First-principles data

Task: estimate the HSE06 hybrid DFT result for GaAl2P3 (Pm).
Answer: theoretical largest energy gap near the Fermi level 2.284 eV and theoretical E_gap (HOMO-LUMO) 2.284 eV

Q: What does HISS give for ordered In0.75Al0.25As (#115)?
A: The theoretical largest energy gap near the Fermi level is 1.341 eV and the theoretical E_gap (HOMO-LUMO) is 1.341 eV.

Q: What does r2SCAN meta-GGA give for germanium incorporated on the arsenic sublattice (GeAs) (site 6 of 6) in Al7PAs6 (#8) (on 1 of 18 sublattice sites) (remark: doubtful: the k-mesh, or the interpolation on it, may be too coarse)?
A: The theoretical largest energy gap near the Fermi level is 1.488 eV.

Q: What does r2SCAN meta-GGA give for fluorine incorporated on the oxygen sublattice (FO) in Ca6Ge2O (#14) (on 1 of 4 sublattice sites)?
A: The theoretical largest energy gap near the Fermi level is 0.522 eV and the theoretical E_gap (HOMO-LUMO) is 0.000 eV.

Q: What does HSEsol give for phosphorus incorporated on the antimony sublattice (PSb) in La2CuSbS5 (#46) (on 1 of 4 sublattice sites)?
A: The theoretical largest energy gap near the Fermi level is 2.300 eV and the theoretical E_gap (HOMO-LUMO) is 2.300 eV.
When undoped La2CuSbS5 (Ima2) is measured, the band gap is 2.06 eV.

Q: What does HSE06 hybrid DFT give for Pd substituting for Si in Si2CN4 (Pc) (1 in 8)?
A: The theoretical largest energy gap near the Fermi level is 2.574 eV and the theoretical E_gap (HOMO-LUMO) is 1.314 eV.

Q: What does HSE06 hybrid DFT give for a neutral francium monovacancy (VFr) in FrHClBr (#6) (32 atoms per supercell)?
A: The theoretical largest energy gap near the Fermi level is 5.233 eV, the net spin magnetisation per cell is 1 μB and the maximum local spin moment is 0.112 μB.

Task: estimate the TM result for orthorhombic perovskite LaYO3.
Answer: theoretical largest energy gap near the Fermi level 4.590 eV and theoretical E_gap (HOMO-LUMO) 4.590 eV

Task: estimate the r2SCAN meta-GGA result for phosphorus incorporated on the sulfur sublattice (PS) (site 1 of 6) in Cd7HgS6Te2 (#156) (on 1 of 18 sublattice sites).
Answer: theoretical largest energy gap near the Fermi level 0.499 eV and theoretical E_gap (HOMO-LUMO) 0.000 eV

Q: What does HSE06 hybrid DFT give for copper incorporated on the lead sublattice (CuPb) (next to 6 Te) in Pb2SnSTe2 (#156) (on 1 of 8 sublattice sites)?
A: The theoretical largest energy gap near the Fermi level is 0.813 eV and the theoretical E_gap (HOMO-LUMO) is 0.000 eV.

Q: What does HSE06 hybrid DFT give for a neutral aluminum monovacancy (VAl) (site 1 of 2) in strontium aluminum hafnium oxide (Sr3Al2Hf3O12) (#146) (40 atoms per supercell)?
A: The theoretical largest energy gap near the Fermi level is 3.282 eV, the theoretical E_gap (HOMO-LUMO) is 2.016 eV, the net spin magnetisation per cell is 3 μB and the maximum local spin moment is 0.786 μB.

Q: What does HSE06 hybrid DFT give for a neutral silicon monovacancy (VSi) in ZrSiC2 (#156) (36 atoms per supercell)?
A: The theoretical largest energy gap near the Fermi level is 1.006 eV and the theoretical E_gap (HOMO-LUMO) is 0.220 eV.

Q: What does rev-vdW-DF2 give for HfZr3S3Se5 (#8)?
A: The theoretical largest energy gap near the Fermi level is 0.302 eV and the theoretical E_gap (HOMO-LUMO) is 0.302 eV.

Task: estimate the HSE06+D3(BJ) result for Sn2Pt2S5Se3 (#156).
Answer: theoretical largest energy gap near the Fermi level 0.861 eV and theoretical E_gap (HOMO-LUMO) 0.861 eV

Q: What does DFT-LDA give for TeO3 (#182)?
A: The theoretical largest energy gap near the Fermi level is 0.256 eV and the theoretical E_gap (HOMO-LUMO) is 0.256 eV.
Measurements on TeO3 (VF3-type rhombohedral (phase I, beta-TeO3), R-3c) find a band gap of 3.25 eV (powder).

Q: What does HISS give for a neutral lead-on-cadmium antisite (PbCd) in a sheet of Pb3CdSSe3 (32 atoms per supercell)?
A: The theoretical largest energy gap near the Fermi level is 2.013 eV and the theoretical E_gap (HOMO-LUMO) is 2.013 eV.